tetragonal Cd5TeSe4 (I-4) by HSE → computed minimum direct band gap 1.49 eV [expt.: CdSe0.8Te0.2 (alloy, P63mc): band gap = 1.56 eV (film, optical absorption)]
tetragonal Ba3In2O6 (I4/mmm) by r²SCAN+rVV10 → cell volume per atom 17.2 A^3/atom [expt.: volume = 17.33 Å³/atom (diffraction)]